DFT results

Sc8ZrN6 in R-3, #148 was studied in MACE-MPA-0 (machine-learned potential), where its volume equals 14 Å³/atom.
Mn3FeB3C in Pm was studied in HSE06 (remark: doubtful: it relaxed to a cell whose proportions differ from the given one's by over 8%), where its volume equals 9 Å³/atom.
Within r²SCAN+rVV10, CrAsSe4 in C2/m, #12 (spins parallel) is found to have a volume of 22 Å³/atom.
Ta2Sn2S7Se in P3m1, #156 was studied in r²SCAN+D3(BJ)-ATM+SOC, where its volume equals 22 Å³/atom.
Pb3Cd2S3Te2 in R3m (+1.5% uniaxial strain along [1-100]) was studied in PET-MAD-S 1.6 (machine-learned potential), where its volume equals 27 Å³/atom.
Within HSE06, theta-Al2Cu is found to have a volume of 15 Å³/atom. Measurements on it find a volume of 14.96 Å³/atom (diffraction).
AuF2 in Cmce, #64 was studied in LDA, where its volume equals 14 Å³/atom.
Within rMS-RPBEl, AuBi in P21/m, #11 is found to have a volume of 24 Å³/atom.
Within MACE-MPA-0 (machine-learned potential), AlB4NP4 in R3m, #160 is found to have a volume of 12 Å³/atom.
Within PET-OMAD-S (machine-learned potential), Sc5SeS4 in Immm (-1.5% uniaxial strain along [100]) is found to have a volume of 17 Å³/atom.
ZrNiGe4 in P4/mmm, #123 (-2% biaxial strain in the (001) plane) was studied in GGA-PBEsol, where its volume equals 17 Å³/atom.
Within HSE06, Co2Pt3Ni2 in I4mm, #107 (remark: doubtful: the cell isn't fully relaxed) is found to have a volume of 13 Å³/atom.
Within r²SCAN+D3(BJ), AgC6F5 in Cmcm, #63 is found to have a volume of 13 Å³/atom. Measurements on AgC6F5 (Cmcm) find a volume of 13.15 Å³/atom (173 K, diffraction).
Within SevenNet-0 (machine-learned potential), CaPdNi in Imma is found to have a volume of 17 Å³/atom.
Ca2NiN2 in C2/m was studied in r²SCAN+rVV10, where its volume equals 15 Å³/atom. As measured, Ca2NiN2 (I4/mmm) has a volume of 15.56 Å³/atom (297 K, diffraction).
GaAsO4 in C2221 was studied in LDA, where its volume equals 14 Å³/atom. Measurements on GaAsO4 (P3121) find a volume of 13.63 Å³/atom (293 K, diffraction).